According to HSE06@PBE, a sheet of SnGeSSe (+2% uniaxial strain along a shortest lattice vector, other dimensions held) has a computed smallest direct gap of 1.619 eV.
According to r2SCAN, ordered Ba$_{0.5}$Ca$_{0.5}$TiO$_3$ in P4/mmm (at p = 12 GPa) has a computed smallest direct gap of 2.616 eV.
At the HSE06@PBE level, cubic double perovskite Sr$_2$ZnWO$_6$ (at p = 4 GPa) shows a computed smallest direct gap of 4.908 eV.
According to GW (G0W0 from PBE), zinc blende PbTe has a computed smallest direct gap of 1.508 eV. In experiments on PbTe (rocksalt, Fm-3m), the smallest direct gap is 0.32 eV (300 K, direct).
According to HSE06, 1T-SnSe$_2$ has a computed smallest direct gap of 1.389 eV. Measurements on it find a smallest direct gap of 1.62 eV (optical measurement).
At the GW (G0W0 from PBE) level, w-BN in P63mc shows a computed smallest direct gap of 10.33 eV. When BN (hexagonal (layered), P63/mmc) is measured, the smallest direct gap is 6.42 eV (film, 300 K, photocurrent excitation spectroscopy).
At the HSE06@PBE level, ordered Cd$_{0.875}$Hg$_{0.125}$S in Cm (+2% (010) biaxial strain) shows a computed smallest direct gap of 1.716 eV.
At the GW (G0W0 from PBE) level, zinc-blende ZnSe in F-43m shows a computed smallest direct gap of 2.091 eV. In the lab, ZnSe (F-43m) shows a band gap of 2.67 eV (cubic, 300 K).
At the PBEsol level, ordered Ge$_{0.0625}$Si$_{0.9375}$ in P3m1 ([0001]–[11$\bar{2}$0] shear strain: +3.6%) shows a computed smallest direct gap of 0.809 eV.
At the rev-vdW-DF2 level, ordered Ge$_{0.25}$Si$_{0.75}$O$_2$ in P$\bar{4}$m2 (at p = 9 GPa) shows a computed smallest direct gap of 5.224 eV.
At the HSE06@PBE level, ordered Hf$_{0.5}$Zr$_{0.5}$GeO$_4$ in I$\bar{4}$ (+1% (001) biaxial strain) shows a computed smallest direct gap of 5.842 eV.
According to LDA, ordered WSe$_{0.5}$Te$_{1.5}$ in P3m1 has a computed smallest direct gap of 0.840 eV.